Calculated properties

titanium tungsten molybdenum silicide (Ti2WMoSi4) (Pmm2, No. 25); r2SCAN; density of states N(E) averaged over approximately EF ± 0.2 eV 0.384 states/eV per atom
NaSbF4 (R-3m, No. 166); PBE; E_form -2.43 eV per atom
Cr2SeTe (P-6m2, No. 187); PBE; E_form -0.14 eV per atom
CdGa2O4 (R3m); PBE (remark: doubtful); hole effective mass mh* harmonically averaged over directions 2.431 m_e
silver sulfide (Ag2S) (Fm-3m, No. 225); PET-OMat-S (machine-learned potential); relative energy vs. the Cmcm polymorph 77.02 meV/atom
Na5LiF6 (P-3m1); HSE06@PBE; calculated energy band gap 8.35 eV
Si-XII, at 7.5 GPa; EDIP (force field); average volume per atom 17.2 Å³ per atom [observed: Si (Fd-3m) at ambient pressure: volume 20.02 Å³/atom (298 K, diffraction)]
Mn-Fe-Pd-Ni compound MnFe2PdNi2 (Cm, No. 8), biaxially strained by +2.4% in the (001) plane; SevenNet-l3i5 (machine-learned potential); average volume per atom 12.7 Å³ per atom
Hf2TiN2O (I4/mmm, No. 139), at 16 GPa; PBE; density of states N(E) averaged over approximately EF ± 0.2 eV 0.434 states/eV per atom
GaAl2PAs2 (P3m1, No. 156), uniaxial strain ε = -1.5% along [0001]; GW (G0W0 from PBE); calculated direct band gap 1.910 eV
GeSi2N4 (Cc), -3% biaxial strain in the (001) plane, other dimensions held; HSE06@PBE; calculated energy band gap 5.23 eV
LiNaTa2O6 (R3); SevenNet-0+D3(BJ) (machine-learned potential); GH 70.50 GPa; VRH-averaged elastic modulus E 176.0 GPa; C11 206.3 GPa; C12 52.94 GPa; C13 78.86 GPa; C33 218.6 GPa
PbSiCTe (R3m, No. 160); r2SCAN+rVV10; E_form 0.58 eV per atom
SiSn (Cc, No. 9); PET-OMAD-S (machine-learned potential); average volume per atom 26.4 Å³ per atom
YAlN2 (R-3m); PBEsol; GH 108.6 GPa; VRH-averaged elastic modulus E 275.1 GPa; C11 339.3 GPa; C12 138.5 GPa; C13 94.65 GPa
gallium aluminum phosphide (Ga2AlP3) (Cmc21, No. 36), +2.4% biaxial strain in (100), no Poisson relaxation; GFN1-xTB (tight binding); strain energy per atom 12.57 meV/atom; mean in-plane stress (negative in compression) 3.601 GPa
potassium silver bromide (KAgBr2) (P-3m1, No. 164), at 1 GPa; TPSS; calculated energy band gap 2.55 eV
zirconium niobium molybdenum nitride (ZrNbMoN3) (P21/m, No. 11); MACE-MPA-0 (machine-learned potential) (remark: doubtful: it relaxed to a cell whose proportions differ from the given one's by over 8%); lowest zone-centre optic mode frequency (negative when imaginary) 19.91 cm^-1
TlGaTeSe (Amm2, No. 38); PBEsol; D_calc 7.256 g/cm³; ⟨dNN⟩ 2.694 angstrom; length of lattice vector a 6.577 angstrom; b-axis length 11.52 angstrom; length of lattice vector c 11.62 angstrom
theta-Al2O3; PBE; length of lattice vector a 11.94 angstrom; b-axis length 2.941 angstrom; length of lattice vector c 5.671 angstrom; D_calc 3.507 g/cm³; ⟨dNN⟩ 1.803 angstrom; interaxial angle β in the conventional cell 104.0 deg [observed: a = 11.795, b = 2.91, c = 5.621 Å (powder, diffraction structure refinement, on the paper's own axes), density 3.69 g/cm³ (θ)]
cadmium zinc sulfide (Cd3ZnS4) (Pm, No. 6); PBEsol; hole effective mass mh* harmonically averaged over directions 0.309 m_e
sodium niobium sulfide (NaNbS2) (P63/mmc, No. 194), biaxially strained by -0.75% in the (0001) plane; HSE06@PBE; calculated direct band gap 1.853 eV
BaTiO2S (P4/mmm); PBEsol; conduction-band effective mass 0.34 m_e
Ni3Ag3Sn2 (Pm); WC; average volume per atom 15.6 Å³ per atom
magnesium mercury zinc telluride (Mg2HgZn2Te5) (R3m, No. 160), R3m ordering, 25% unlike pairs; PBE; D_calc 5.129 g/cm³; ⟨dNN⟩ 2.739 angstrom
Pt-Pd compound PtPd3 (P-6m2, No. 187), at 2 GPa; PET-OMat-S (machine-learned potential); average volume per atom 15.2 Å³ per atom
AlB3As4 (Pmm2); r2SCAN+D3(BJ); calculated direct band gap 0.461 eV
GaAl2P2Sb (P3m1, No. 156); MACE-MPA-0 (machine-learned potential); average volume per atom 23.4 Å³ per atom
HfSiGe2 (R3m, No. 160); PBEsol (remark: doubtful); density of states N(E) averaged over approximately EF ± 0.2 eV 0.331 states/eV per atom
ScSb3Se2Te4 (Pm, No. 6); PBE; hole effective mass mh* harmonically averaged over directions 0.134 m_e
cadmium zinc sulfide (CdZnS2) (P3m1, No. 156); PBE (remark: doubtful: it includes the strain energy of another functional's geometry); relative energy vs. the R3m polymorph 1.70 meV/atom
TiC (P63/mmc); PET-MAD-S 1.6 (machine-learned potential); average volume per atom 12.2 Å³ per atom [observed: TiC (Fm-3m): volume 10.13 Å³/atom (diffraction)]